Simulation summary

Within DFT-r2SCAN, Mn4Si7 (P-4c2) is found to have a volume of 12 Å³ per atom. Measurements on it find a volume of 12.12 Å³/atom (diffraction).
Within r²SCAN+U, the (10-10) surface plane of calcium cobalt fluoride (CaCo2F6) (#162) (outermost layer a half layer of CaF2, subsurface CoF2) is found to have a moment within spheres of topmost atoms (Co) of 2.56 μB.